DFT results

MACE-MPA-0 (machine-learned potential) run on Ti₂MnFeNi₂Al₂ in P4̄m2 (remark: without LO-TO splitting) finished: top optical phonon = 322 cm⁻¹
DFT (LDA) run on NbO₂ in Fm3̄m finished: volume = 10.1 Å³ per atom [measured: NbO2 (I41/a): volume = 11.59 Å³/atom (diffraction)]
DFT (r2SCAN) run on Co₃Fe₂Pt in P3m1 finished: net moment = 1.97 μB per atom
PBEsol+DMFT run on BaCoO₂ in Cmme, +1.5% biaxial strain in the (010) plane finished: largest lasting moment of a d shell in the paramagnet = 2.867 μB, largest instantaneous moment of a d shell = 2.894 μB
DFT (PBEsol) run on Mg2RuFeO6 in R3, R3 order with 77% unlike pairs (remark: doubtful) finished: energy of formation = -1.76 eV per atom
rev-vdW-DF2 run on W₂TiMoTe₈ in P3m1 finished: energy of formation = -0.23 eV per atom
DFT (PBEsol) run on KNa₂P in R3m finished: volume = 29.7 Å³ per atom
SOGGA run on Mg₂TiNbIr₂Zn₂ in P4̄m2 finished: density of states within about 0.2 eV of the Fermi level = 0.626 states/eV per atom
DFT (LDA) run on KGa6 in Pm-3m (remark: doubtful) finished: density of states within about 0.2 eV of the Fermi level = 0.368 states/eV per atom
SevenNet-0 (machine-learned potential) run on NaSc2BiO6 in R3 finished: lowest optical phonon at the zone centre (negative if imaginary) = 129.3 cm⁻¹
MGGAC run on CaCoNiGe₂ in I4̄m2 finished: net moment = 0.22 μB per atom
DFT (r2SCAN) run on Rb2AgCuTe2 in P-6m2, on the lattice of K2AgCuTe2 finished: hole mass (harmonic mean over directions) = 0.200 m_e, shear modulus (Hill average) = 20.85 GPa, Young's modulus (Hill average) = 52.93 GPa, elastic constant C11 = 85.89 GPa, elastic constant C12 = 38.90 GPa